Calculated properties

* tetragonal spinel lithium zinc niobate in P4322, #95: r²SCAN+D3 static dielectric constant 15.8 [measured: static permittivity = 14.6 (powder, microwave resonance at 8.7 GHz)]
* Ba3MgSb2O9 in P63/mmc: revPBE static dielectric constant 26.1 [measured: static permittivity = 21.5 (ceramic, at 5.1 GHz)]
* gadolinium scandate in Pnma, #62: HSE06+D3 static dielectric constant 23.0 [measured: static permittivity = 21 (orthorhombic perovskite, single crystal, 298 K)]
* ZnEr2BaO5 in Pnma, #62: PBE+D3 static dielectric constant 20.2 [measured: static permittivity = 16.3 (ceramic, at 9.9 GHz)]
* cubic sodium chlorate: PBE static dielectric constant 5.8 [measured: static permittivity = 5.76 (301 K, unclamped, at 1 kHz)]
* barium zinc tungstate in Fm-3m, #225: revPBE static dielectric constant 53.1 [measured: static permittivity = 29.1 (ceramic, at 6.8 GHz, sintered at 1330 C)]
* LiH in Fm-3m: r2SCAN static dielectric constant 13.4 [measured: static permittivity = 12.9 (298 K, lithium-7 isotope)]
* CuSO4 in Pnma: LDA static dielectric constant 15.9 [measured: static permittivity = 10.3 (298 K)]